DFT results

Task: estimate the DFT (PBEsol) result for the (111) surface of C (Fd-3m) (10.3 Å film, hydrogen-capped).
Answer: ionization potential (IP) 3.59 eV

Q: What does DFT-LDA give for the (11-20) ordered Mg₀.₅Zn₀.₅O surface (R-3m, rhombohedral) (7.6 Å film) (remark: doubtful: it includes the strain energy of another functional's geometry)?
A: The surface energy is 2.34 J/m^2.

Q: What does DFT (PBE) give for Zn incorporated on the In sublattice (ZnIn) in In1 P1 (I-4m2, tetragonal) (under +2% of biaxial strain in the (001) plane, 1 in 16) (remark: doubtful: it includes the strain energy of another functional's geometry)?
A: The energy of substitution is 0.59 eV.

Task: estimate the PET-MAD-S 1.6 (machine-learned potential) result for In (I4/mmm).
Answer: average volume per atom 26.0 A^3/atom
In experiments on In (I4/mmm), the volume is 26.14 Å³/atom (diffraction).

Q: What does revTPSS give for a 2D form of As2 Se3 (C2/m, monoclinic) (1 layer) (remark: doubtful: it includes the strain energy of another functional's geometry)?
A: The formation enthalpy is -0.12 eV/atom.

Q: What does DFT (PBE) give for the (100) As1 Cu1 Si1 Zr1 surface (P4/nmm, tetragonal) (5.5 Å film)?
A: The mean nearest-neighbor separation is 2.544 Å, the separation of the film's two opposite outermost atomic planes is 4.057 Å and the separation of the closest pair of atoms is 2.436 Å.

Task: estimate the r²SCAN+D3(BJ) result for a 2D form of Sb2 Se2 Te1 (R-3m, rhombohedral) (3 layers).
Answer: ionization potential (IP) 5.08 eV

Task: estimate the DFT (PBEsol) result for Sn substituting for Al in Sc2AlInN4 (P2/m) (1 in 4).
Answer: length of lattice vector a 5.408 Å, lattice parameter b 3.169 Å, c 5.503 Å, average nearest-neighbor distance at the 6-coordinate dopant site 2.229 Å and ΔV_atom/V_atom 2.032 %

Q: What does HSE06@PBE give for a 2D form of Ga1 In1 Se1 Te1 (R3m, rhombohedral) (3 layers)?
A: The calculated bandgap is 0.67 eV.

Task: estimate the DFT (r2SCAN) result for S2 Se1 Zn3 (Imm2, orthorhombic).
Answer: crystallographic density Dx 4.566 g/cc, mean nearest-neighbor separation 2.349 Å, length of lattice vector a 3.875 Å, lattice parameter b 11.63 Å, c 5.474 Å and average distance between Se and its 4 nearest neighbours 2.440 Å

Q: What does DFT (PBEsol) give for the (010) Ba2 La1 Nb1 O6 surface (C2/m, monoclinic) (12.1 Å film)?
A: The surface energy is 1.01 J/m^2.

Task: estimate the PET-OMat-S (machine-learned potential) result for a neutral Si vacancy (VSi) (site 3 of 7) in ordered Ge₀.₁₂₅Si₀.₈₇₅ (R3m, rhombohedral) (32-atom cell, Ge-rich).
Answer: formation energy E_f 2.62 eV

Q: What does DFT (r2SCAN) give for a neutral C vacancy (VC) (next to 3 C) in C1 Si1 (Cm, monoclinic) (30-atom cell) (remark: doubtful)?
A: The DOS near EF (about ±0.4 eV) is 0.167 states/eV per atom.

Q: What does PBE+D3(BJ) give for a 2D form of ordered Zr₀.₇₅Ti₀.₂₅Se₂ (Pmm2, orthorhombic) (1 layer)?
A: The cleavage energy is 0.42 J/m^2.

Q: What does DFT (r2SCAN) give for a 2D form of Al1 Br2 N2 Nb1 (Pm, monoclinic) (1 layer) (remark: doubtful)?
A: The ionization potential (IP) is 5.75 eV.

Task: estimate the DFT-LDA result for the (100) surface of Al2CO (Ima2) (7.9 Å film).
Answer: calculated bandgap 0.27 eV

Task: estimate the revPBE result for the (010) surface of AlNbO4 (Cmmm) (12.9 Å film) (remark: doubtful: it includes the strain energy of another functional's geometry).
Answer: surface energy 0.08 J/m^2

Q: What does DFT-LDA give for a neutral I vacancy (VI) in Ca3 I3 P1 (Pm-3m, cubic) (28-atom cell) (remark: doubtful)?
A: The total magnetization of the cell is 0.000 μB and the maximum atom-resolved spin moment is 0.000 μB.

Q: What does DFT-LDA give for the (11-20) Al1 As1 In1 P1 surface (R3m, rhombohedral) (6.1 Å film)?
A: The electron affinity is 5.07 eV.

Q: What does DFT-LDA give for a 2D form of Ge1 I3 Na1 (P2₁/m, monoclinic) (2 layers)?
A: The calculated minimum direct band gap is 2.604 eV.

Q: What does HSE06@PBE give for a 2D form of Ca1 F2 I2 Sn1 (P4mm, tetragonal) (1 layer)?
A: The calculated minimum direct band gap is 3.384 eV.

Task: estimate the DFT (PBE) result for a sheet of SiP.
Answer: formation enthalpy -0.17 eV/atom

Task: estimate the PET-OMat-S (machine-learned potential) result for Ba2 F8 Fe1 Ni1 (Cm, monoclinic).
Answer: average volume per atom 15.8 A^3/atom

Q: What does CHGNet 0.3.0 (machine-learned potential) give for Mo1 Nb2 O10 W1 (P-4m2, tetragonal)?
A: The shear modulus (VRH average) is 8.44 GPa, the Young's modulus E in the Hill approximation is 24.01 GPa, the maximum phonon frequency at Γ (simulation cell) is 939.6 cm-1 and the Poisson's ratio from the Hill-averaged bulk and shear moduli is 0.423.

Task: estimate the DFT (PBEsol) result for Mo3 Se3 Tl1 (P6₃/m, hexagonal).
Answer: average volume per atom 21.9 A^3/atom

Q: What does DFT (PBEsol) give for the (11-20) wurtzite InN surface (3.6 Å film) (remark: doubtful: it includes the strain energy of another functional's geometry)?
A: The surface energy is 1.15 J/m^2.

Task: estimate the PBE+D3(BJ) result for a 2D form of Hf1 S2 Se2 Ti1 (Pm, monoclinic) (2 layers) (remark: doubtful).
Answer: DOS near EF (about ±0.2 eV) 0.089 states/eV per atom

Task: estimate the PET-OMat-S (machine-learned potential) result for ZrWC2 (P-6m2).
Answer: shear modulus (VRH average) 136.0 GPa, Young's modulus E in the Hill approximation 348.7 GPa, single-crystal elastic constant C11 476.6 GPa, single-crystal elastic constant C12 161.9 GPa, single-crystal elastic constant C13 167.0 GPa and single-crystal elastic constant C33 460.5 GPa

Q: What does DFT (PBE) give for Sb substituting for S in rock-salt EuS (Fm-3m) (12.5% Sb)?
A: The DOS near EF (about ±0.4 eV) is 0.928 states/eV per atom, the spin polarization around the Fermi energy is 89.67 %, the total magnetization of the cell is 54.98 μB and the maximum atom-resolved spin moment is 6.558 μB.

Q: What does PBE0@PBE give for monoclinic InGaO₃ (C2/m, monoclinic)?
A: The calculated bandgap is 4.14 eV.
As measured, InGaO3 (C2/m) has a band gap of 3.3 eV (β-Ga2O3 type, approximate).

Task: estimate the r²SCAN+SOC result for B substituting for Al (site 1 of 4) in TaTiAl8 (P2/m) (1 in 32) (remark: doubtful: it includes the strain energy of another functional's geometry).
Answer: energy of substitution 1.63 eV

Q: What does DFT (PBE) give for the (001) marcasite-type CrSb₂ surface (7.9 Å film)?
A: The DOS near EF (about ±0.2 eV) is 0.571 states/eV per atom, the spin polarization around the Fermi energy is 38.68 % and the maximum atom-resolved spin moment is 3.912 μB.